formula & symmetry & case & method & remark & result & measured \\
\hline
tetragonal HgZn$_5$Te$_6$ & P-4m2 & Te-site Br (Br$_{\mathrm{Te}}$) (site 2 of 3), 1 in every 12 substituted & HSE06 & - & calculated widest gap near the Fermi level 1.179 eV; calculated gap between filled and empty levels 0.000 eV & - \\
orthorhombic GaAl$_3$PSb$_3$ & Amm2 & - & optB88-vdW & - & calculated widest gap near the Fermi level 0.282 eV; calculated gap between filled and empty levels 0.282 eV & - \\
monoclinic As$_2$Se$_3$ & P2$_1$/c & Se-site S (S$_{\mathrm{Se}}$) (site 1 of 3), 1 in every 24 substituted & rVV10 & - & calculated widest gap near the Fermi level 1.070 eV; calculated gap between filled and empty levels 1.070 eV & undoped As2Se3 (P21/c): band gap 1.99 eV (single crystal, 10 K, electroabsorption) \\
Y3Sc2In3N8 & Cm & neutral Y-on-In antisite (site 3 of 3), 32-atom cell & HISS & - & calculated widest gap near the Fermi level 2.568 eV; calculated gap between filled and empty levels 2.568 eV & - \\
γ-Ge3N4 & Fd-3m & W substituting for Ge (6-fold site), 1 in 24 & r2SCAN & - & calculated widest gap near the Fermi level 1.189 eV; calculated gap between filled and empty levels 0.000 eV & - \\
CsRbBr2F2 & I4mm & - & HSE06 & - & calculated widest gap near the Fermi level 3.806 eV; calculated gap between filled and empty levels 3.806 eV & - \\
orthorhombic CdTe & Pmmn & - & HSE06 & - & calculated widest gap near the Fermi level 1.542 eV; calculated gap between filled and empty levels 1.542 eV & CdTe (phase not stated): band gap 1.5 eV (rounded value) \\
monoclinic ordered Sn$_{0.25}$Ge$_{0.75}$Se$_2$ & C2 & - & TPSSh & - & calculated widest gap near the Fermi level 2.428 eV; calculated gap between filled and empty levels 2.428 eV & - \\
GaAl3P2As2 & R3m & - & HSE06 & - & calculated widest gap near the Fermi level 2.097 eV; calculated gap between filled and empty levels 2.097 eV & - \\
hexagonal MgMoN$_2$ & P6$_3$/mmc & Mg-site Sr (Sr$_{\mathrm{Mg}}$), 1 in every 8 substituted & LAK & - & calculated widest gap near the Fermi level 0.755 eV; calculated gap between filled and empty levels 0.755 eV & - \\
Al6As5Sb & P-4m2 & P substituting for As (site 3 of 3), 1 in 20 & HSE06 & - & calculated widest gap near the Fermi level 1.695 eV; calculated gap between filled and empty levels 1.695 eV & - \\
rhombohedral RbNa$_2$AcI$_6$ & R3 & neutral I vacancy (V$_{\mathrm{I}}$) (3-fold site), simulation box of 30 atoms & r2SCAN & - & calculated widest gap near the Fermi level 2.873 eV; calculated gap between filled and empty levels 0.836 eV & - \\
LiAuP2 & C2/m & - & HSE06 & - & calculated widest gap near the Fermi level 0.773 eV; calculated gap between filled and empty levels 0.773 eV & - \\
hexagonal YInO$_3$ & P6$_3$cm & - & HSE06 & - & calculated widest gap near the Fermi level 3.570 eV; calculated gap between filled and empty levels 3.570 eV & band gap 3.8 eV (powder, diffuse reflectance edge) \\
orthorhombic CuTa$_2$O$_6$ & Imm2 & Ta-site Ti (Ti$_{\mathrm{Ta}}$), 1 in every 8 substituted & r2SCAN0 & - & calculated widest gap near the Fermi level 3.037 eV; calculated gap between filled and empty levels 3.037 eV; net spin moment of the cell 3 μB; largest spin moment on one atom 0.808 μB & undoped CuTa2O6 (phase not stated): band gap 2.4 eV \\
Rb2PdP2 & Cmcm & - & LAK & - & calculated widest gap near the Fermi level 1.326 eV; calculated gap between filled and empty levels 1.326 eV & - \\
Lu2Si2O7 & P21/m & neutral O vacancy (site 3 of 5), 44-atom cell & MS1 & - & calculated widest gap near the Fermi level 4.771 eV; calculated gap between filled and empty levels 4.771 eV & undoped Lu2Si2O7 (C2/m): optical gap 7.15 eV (10 K, exciton peak in synchrotron VUV luminescence excitation) \\
triclinic CuWO4 & P-1 & Te substituting for Cu, 1 in 4 & PBE0 & not the ground state; doubtful: the cell isn't fully relaxed & calculated widest gap near the Fermi level 1.115 eV; calculated gap between filled and empty levels 1.115 eV; net spin moment of the cell 1 μB; largest spin moment on one atom 0.793 μB & undoped CuWO4 (triclinic, wolframite-related, P-1): band gap 2.3 eV (300 K, optical absorption) \\
orthorhombic Ge$_9$Si$_5$ & Imm2 & - & HSE06 & - & calculated widest gap near the Fermi level 0.963 eV; calculated gap between filled and empty levels 0.963 eV & - \\
triclinic PtBr$_2$I$_2$ & P-1 & neutral Br vacancy (V$_{\mathrm{Br}}$) (site 2 of 2), simulation box of 30 atoms & HSE06+D3(BJ) & - & calculated widest gap near the Fermi level 1.276 eV; calculated gap between filled and empty levels 1.276 eV; net spin moment of the cell 1 μB; largest spin moment on one atom 0.388 μB & - \\
monoclinic H$_2$CuSe$_2$O$_6$ & P2$_1$/c & - & PBEsol & not the ground state & calculated widest gap near the Fermi level 1.945 eV; calculated gap between filled and empty levels 0.248 eV & - \\
monoclinic AgNCO & P2$_1$/m & C-site Ge (Ge$_{\mathrm{C}}$), 12.5% Ge doping & HSE06+D3(BJ) & doubtful: the cells may differ in a second way, such as a distortion that only some of them made, so their differences needn't come from the stated change & calculated widest gap near the Fermi level 3.236 eV; calculated gap between filled and empty levels 3.236 eV & - \\
rhombohedral CsLi$_2$BiBr$_6$ & R-3 & - & r2SCAN & - & calculated widest gap near the Fermi level 3.789 eV; calculated gap between filled and empty levels 3.789 eV & - \\
trigonal Lu$_2$O$_2$S & P-3m1 & neutral S vacancy (V$_{\mathrm{S}}$), simulation box of 30 atoms & HSE06 & - & calculated widest gap near the Fermi level 1.807 eV; calculated gap between filled and empty levels 1.464 eV & undoped Lu2O2S (P-3m1): band gap 4.48 eV (powder, diffuse reflectance) \\
In3GaSe2S2 & Cm & neutral In vacancy (next to 1 Ga, 1 S and 2 Se), 24-atom cell & LDA & - & calculated widest gap near the Fermi level 0.902 eV; calculated gap between filled and empty levels 0.000 eV & - \\
ZnSiO3 & Ibam & - & HSE06 & - & calculated widest gap near the Fermi level 5.375 eV; calculated gap between filled and empty levels 5.375 eV & - \\
monoclinic CaCoS$_2$O$_8$ & C2/m & - & HSE06 & - & calculated widest gap near the Fermi level 4.940 eV; calculated gap between filled and empty levels 4.940 eV; largest spin moment on one atom 2.705 μB & - \\
monoclinic ScSb$_3$Se$_3$Te$_3$ & Cm & neutral interstitial Se (Se$_{\mathrm{i}}$), simulation box of 30 atoms & rVV10 & - & calculated widest gap near the Fermi level 0.321 eV; calculated gap between filled and empty levels 0.321 eV & - \\
MgCd2Zn2O5 & I-4m2 & - & r2SCAN0 & - & calculated widest gap near the Fermi level 2.902 eV; calculated gap between filled and empty levels 2.902 eV & - \\
orthorhombic YAgS$_2$ & P2$_1$2$_1$2$_1$ & S-site Br (Br$_{\mathrm{S}}$) (site 2 of 2), 1 in every 16 substituted & HSE06 & - & calculated widest gap near the Fermi level 2.331 eV; calculated gap between filled and empty levels 0.000 eV & - \\
Ruddlesden-Popper Ba$_2$SnO$_4$ & I4/mmm & Sn-site Bi (Bi$_{\mathrm{Sn}}$), 1 in every 5 substituted & WC & - & calculated widest gap near the Fermi level 1.835 eV; calculated gap between filled and empty levels 0.000 eV & - \\
Sc4InGa3N8 & P3m1 & - & r2SCAN & - & calculated widest gap near the Fermi level 1.739 eV; calculated gap between filled and empty levels 1.739 eV & - \\